{"compound": "MnAu₃Mg", "space_group": "P2₁/m, monoclinic", "system": "cell parameters taken from MnAu₃Al", "method": "r²SCAN+rVV10", "theoretical band gap [eV]": 0.00}
{"compound": "Co₂PtAl₄", "space_group": "R3̄m, rhombohedral", "system": "R3̄m chemical order, 50% hetero-pairs", "method": "r2SCAN", "formation energy [eV/atom]": -0.68}
{"compound": "Ba₂VO₃H", "space_group": "Immm, orthorhombic", "system": "at a pressure of 3 GPa", "method": "PBEsol", "remark": "doubtful: it relaxed to a cell whose proportions differ from the given one's by over 8%", "largest spin moment on one atom [μB]": 1.243}
{"compound": "Mo₄WAl", "space_group": "C2/m, monoclinic", "system": "-2% equibiaxial strain in (001)", "method": "HSEsol+SOC", "theoretical band gap [eV]": 0.00}
{"compound": "Ni₄AgPdSn₈", "space_group": "C2/m, monoclinic", "method": "HISS", "theoretical band gap [eV]": 0.00}
{"compound": "ordered Ge₀.₇₅Si₀.₂₅", "space_group": "P2₁/m, monoclinic", "system": "+2% biaxial strain in (001), no Poisson relaxation", "method": "HSE06", "theoretical band gap [eV]": 0.41}
{"compound": "Sc2Ir3PdSi4", "space_group": "P-4m2", "method": "SevenNet-0 (machine-learned potential)", "bulk modulus [GPa]": 169}
{"compound": "C2N2S", "space_group": "Cmce", "method": "rVV10", "formation energy [eV/atom]": 0.50}
{"compound": "PbSnTe₂", "space_group": "P4/mmm, tetragonal", "system": "-1.5% equibiaxial strain in (001)", "method": "r2SCAN", "lattice constant c [Å]": 6.475, "density [g/cm³]": 7.376, "mean distance to the nearest neighbour [Å]": 3.178, "shortest distance from Pb to its first shell of neighbours [Å]": 3.178, "longest distance from Pb to its first shell of neighbours [Å]": 3.237, "strain normal to the (001) plane [%]": 0.071}
{"compound": "Mg₄MnCd₃S₄Te₄", "space_group": "Cm, monoclinic", "system": "under uniaxial strain of +3% in the [010] direction", "method": "TASK", "magnetic moment [μB/atom]": 0.31}
{"compound": "zinc-blende BeS", "space_group": "F-43m", "system": "+1.5% biaxial strain in the (111) plane", "method": "SevenNet-0 (machine-learned potential)", "energy relative to the unstrained cell [meV/atom]": 3.930, "mean in-plane stress, positive in tension [GPa]": 2.833}
{"compound": "MnRhSi₂", "space_group": "P2₁, monoclinic", "system": "cell parameters taken from MnCoSi₂", "method": "r2SCAN", "density of states within about 0.2 eV of the Fermi level [states/eV per atom]": 0.355}
{"compound": "PbN₃I", "space_group": "P2₁/m, monoclinic", "method": "r²SCANh", "onset of strong absorption (10 per μm) [eV]": 3.454, "reflectance at 589 nm [%]": 19.78, "refractive index at 589 nm": 2.602, "extinction coefficient at 589 nm": 0.000, "refractive index at 193 nm": 1.424, "extinction coefficient at 193 nm": 1.783}
{"compound": "BaPb₃S₄", "space_group": "Cmmm, orthorhombic", "method": "r2SCAN", "remark": "doubtful", "electron effective mass [m_e]": 0.20}
{"compound": "FeNbF6", "space_group": "Fm-3m", "system": "no spin", "experiment": "FeNbF6 (R-3): volume = 14.85 Å³/atom (diffraction)", "method": "LDA", "volume [Å³/atom]": 14.5}
{"compound": "rutile TaO₂", "method": "MS2", "remark": "doubtful: it includes the strain energy of another functional's geometry", "formation energy [eV/atom]": -2.55}
{"compound": "MgHg₆Te₇", "space_group": "R3m, rhombohedral", "method": "PET-OMAD-S (machine-learned potential)", "formation energy [eV/atom]": -0.23}
{"compound": "AgCuAl₂Se₄", "space_group": "Pmm2, orthorhombic", "method": "PET-OMAD-S (machine-learned potential)", "volume [Å³/atom]": 22.6}
{"compound": "C₁₀H₃Br₂Cl₂IN₂", "space_group": "P1, triclinic", "method": "HISS", "remark": "doubtful", "electron effective mass [m_e]": 4.09}
{"compound": "ordered CsCuCdSe₁.₅S₀.₅", "space_group": "Cm, monoclinic", "system": "under uniaxial strain of +0.75% in the [100] direction", "method": "HSE06", "electron effective mass [m_e]": 0.28}
{"compound": "AgAuZnSiS4", "space_group": "I-4", "system": "+2% biaxial strain in the (001) plane, other dimensions held", "method": "r2SCAN", "energy relative to the unstrained cell [meV/atom]": 7.143, "mean in-plane stress, positive in tension [GPa]": 2.756}
{"compound": "B2 TiRu", "space_group": "Pm3̄m, cubic", "experiment": "band gap = 0 eV (B2, a metal, no gap)", "method": "vdW-DF3-opt2", "theoretical band gap [eV]": 0.00}
{"compound": "ordered Cd₀.₆Hg₀.₄Se₀.₈Te₀.₂", "space_group": "R3m, rhombohedral", "method": "HISS+SOC", "theoretical band gap [eV]": 0.33}
{"compound": "CdGa₂SiO₆", "space_group": "R3, rhombohedral", "method": "MACE-MPA-0 (machine-learned potential)", "formation energy [eV/atom]": -1.95}
{"compound": "AuCu3-type UPb₃", "space_group": "Pm3̄m, cubic", "experiment": "band gap = 0 eV (a metal, no gap)", "method": "r2SCAN", "theoretical band gap [eV]": 0.00}
{"compound": "Zr₆CN₅", "space_group": "C2/m, monoclinic", "system": "under uniaxial strain of -1% in the [010] direction", "method": "PBEsol", "theoretical band gap [eV]": 0.00}
{"compound": "W₅VN₆", "space_group": "P3m1, trigonal", "method": "rVV10", "remark": "doubtful: it includes the strain energy of another functional's geometry", "formation energy [eV/atom]": -0.24}
{"compound": "In₂GaN₃", "space_group": "P4̄m2, tetragonal", "method": "vdW-DF3-opt2", "formation energy [eV/atom]": -0.18}
{"compound": "Ni₃Fe", "space_group": "Pmmn, orthorhombic", "system": "-3% biaxial strain in (001), no Poisson relaxation", "experiment": "unstrained Ni3Fe (Cu3Au type, Pm-3m): ordered moment = 2.97 μB (for Fe, ordered, neutron diffraction)", "method": "GAM", "density of states within about 0.2 eV of the Fermi level [states/eV per atom]": 0.786, "spin polarisation near the Fermi level [%]": -63.59, "largest spin moment on one atom [μB]": 2.874}
{"compound": "Cu4MnNiGe2S8", "space_group": "Amm2", "method": "PBEsol+DMFT", "largest lasting moment of a d shell in the paramagnet [μB]": 4.347, "largest instantaneous moment of a d shell [μB]": 4.407}
{"compound": "Fe₃Mn₂", "space_group": "I4/mmm, tetragonal", "method": "MEAM (force field)", "lowest optical phonon at the zone centre (negative if imaginary) [cm⁻¹]": 157.3}
{"compound": "TiNBr", "space_group": "R-3m", "method": "r²SCAN+D3(BJ)", "elastic constant C33 [GPa]": 54.20, "elastic constant C44 [GPa]": 9.62, "Poisson's ratio (Hill average)": 0.302}